Calculated properties

DFT (r2SCAN) gives HfGeSi2O8 (Pmmm) a V/N of 9.5 Å3/atom.
MACE-MPA-0 (machine-learned potential) gives Fe2AlO4 spinel (Fd-3m) a V/N of 10.7 Å3/atom.
SevenNet-l3i5 (machine-learned potential) predicts that Na2TaNbO6 (R3) (+2% (0001) biaxial strain) has a V/N of 13.8 Å3/atom.
MACE-MPA-0 (machine-learned potential) gives Ga5AlSb6 (P3m1) (external pressure of 6 GPa) a V/N of 27.1 Å3/atom.
CHGNet 0.3.0 (machine-learned potential) predicts that Au2CuInSn (P3m1) has a V/N of 21.0 Å3/atom.
DFT-PBEsol predicts that Ba3Si6N2O12 (P-3) (+1% strain applied along the [1-100] axis) has a V/N of 13.7 Å3/atom.
MACE-MPA-0 (machine-learned potential) predicts that Ga3P2N (Cmc21) (+1.6% strain applied along the [001] axis) has a V/N of 17.5 Å3/atom.
DFT (LDA) predicts that hexagonal gallium(III) nitride (+4.5% (0001) biaxial strain) has a V/N of 12.0 Å3/atom. In experiments on unstrained GaN (P63mc), the volume is 11.52 Å³/atom (diffraction).
DFT-PBE gives rutile hafnium dioxide a V/N of 12.9 Å3/atom. In experiments on HfO2 (P21/c), the volume is 11.53 Å³/atom (diffraction).
r2SCAN+rVV10 predicts that In3Ga4AlP8 (Pm) has a V/N of 22.0 Å3/atom.
DFT (r2SCAN) gives CoNiTe2 (P-3m1) (external pressure of 20 GPa) a V/N of 15.6 Å3/atom.
PBE+D3(BJ) gives cubic boron nitride a V/N of 5.9 Å3/atom. When BN (F-43m) is measured, the volume is 5.91 Å³/atom (diffraction).